DFT results

TiNiAl2 (#63) (keeping the ScNiAl2 lattice) was studied in DFT-r2SCAN, where its dimensionless electron–phonon coupling λel-ph equals 0.597 and its electronic mean free path ℓ at room temperature equals 3.239 nm.
Within DFT-PBEsol, La2AgSi3 (P-6m2) (remark: doubtful) is found to have a dimensionless electron–phonon coupling λel-ph of 0.753.
Within DFT-r2SCAN, HfMo2TiN2 (#6) is found to have a dimensionless electron–phonon coupling λel-ph of 0.551 and an electronic mean free path ℓ at room temperature of 4.331 nm.
Within DFT-PBEsol, AlRu (#123) is found to have a dimensionless electron–phonon coupling λel-ph of 0.359 and an electronic mean free path ℓ at room temperature of 8.979 nm.
Within DFT-r2SCAN, Ru2RhNiAl4 (#25) (-3% strain along the [100] axis, no transverse cell relaxation) is found to have a dimensionless electron–phonon coupling λel-ph of 0.096 and an electronic mean free path ℓ at room temperature of 39.16 nm.
CaIr2B2 (#70) was studied in DFT-r2SCAN, where its dimensionless electron–phonon coupling λel-ph equals 0.191 and its electronic mean free path ℓ at room temperature equals 13.32 nm.
CoNi2RhAl4 (Pmmm) was studied in DFT-r2SCAN, where its dimensionless electron–phonon coupling λel-ph equals 0.233 and its electronic mean free path ℓ at room temperature equals 15.63 nm.
TaMo (#38) was studied in DFT-r2SCAN, where its dimensionless electron–phonon coupling λel-ph equals 0.398 and its electronic mean free path ℓ at room temperature equals 9.173 nm.
AuSn (#11) was studied in DFT-r2SCAN, where its dimensionless electron–phonon coupling λel-ph equals 0.800 and its electronic mean free path ℓ at room temperature equals 7.114 nm.
SrZnInAl2 (Imm2) (on the lattice of SrZnInGa2) was studied in DFT-PBEsol, where its dimensionless electron–phonon coupling λel-ph equals 0.318 and its electronic mean free path ℓ at room temperature equals 13.81 nm.
Within DFT-r2SCAN, NbLiCu4 (#216) (keeping the NbPdCu4 lattice) is found to have a dimensionless electron–phonon coupling λel-ph of 0.577 and an electronic mean free path ℓ at room temperature of 2.917 nm.
W3Mo (#40) was studied in DFT-r2SCAN, where its dimensionless electron–phonon coupling λel-ph equals 0.262 and its electronic mean free path ℓ at room temperature equals 11.15 nm.
Within DFT-PBEsol, CaAgGa2Si (#44) (keeping the CaCuGa2Si lattice) is found to have a dimensionless electron–phonon coupling λel-ph of 0.239 and an electronic mean free path ℓ at room temperature of 18.41 nm.
Cu was studied in DFT-r2SCAN, where its dimensionless electron–phonon coupling λel-ph equals 0.126 and its electronic mean free path ℓ at room temperature equals 40.70 nm. As measured, it has an electron–phonon coupling constant of 0.08 (femtosecond pump-probe reflectivity).
Within DFT-r2SCAN, VWCN (P3m1) (+0.8% uniaxial strain along [11-20]) (remark: doubtful) is found to have a dimensionless electron–phonon coupling λel-ph of 0.107 and an electronic mean free path ℓ at room temperature of 17.42 nm.
Within DFT-r2SCAN, W3Mo5 (#5) is found to have a dimensionless electron–phonon coupling λel-ph of 0.345 and an electronic mean free path ℓ at room temperature of 14.77 nm.
Within DFT-PBEsol, Ru7Rh (#35) is found to have a dimensionless electron–phonon coupling λel-ph of 0.434 and an electronic mean free path ℓ at room temperature of 7.096 nm.
Sr2GaSi (Amm2) was studied in DFT-r2SCAN (remark: doubtful), where its dimensionless electron–phonon coupling λel-ph equals 0.269 and its electronic mean free path ℓ at room temperature equals 5.680 nm.
Within DFT-r2SCAN, WC-type NbN (#187) (-3% biaxial (10-10) strain at constant perpendicular cell length) (remark: doubtful) is found to have a dimensionless electron–phonon coupling λel-ph of 0.101 and an electronic mean free path ℓ at room temperature of 25.93 nm. Experimentally, unstrained NbN (Fm-3m) has an electron–phonon coupling constant of 0.906 (by McMillan's formula).
MgZrRhIn (#216) was studied in DFT-r2SCAN (remark: doubtful: two programs disagree under PBEsol), where its dimensionless electron–phonon coupling λel-ph equals 0.788.
Within DFT-r2SCAN, Lu2AgSn (Fm-3m) (on the lattice of Y2AgSn) is found to have a dimensionless electron–phonon coupling λel-ph of 0.875 and an electronic mean free path ℓ at room temperature of 2.142 nm.
MoAlSi (Fdd2) was studied in DFT-r2SCAN, where its dimensionless electron–phonon coupling λel-ph equals 0.350 and its electronic mean free path ℓ at room temperature equals 5.141 nm.
Within DFT-r2SCAN, TaNbWMo3 (#6) (keeping the TaNbWRu3 lattice) is found to have a dimensionless electron–phonon coupling λel-ph of 0.274 and an electronic mean free path ℓ at room temperature of 17.68 nm.
Ti3C (#71) was studied in DFT-PBEsol, where its dimensionless electron–phonon coupling λel-ph equals 0.560 and its electronic mean free path ℓ at room temperature equals 2.368 nm.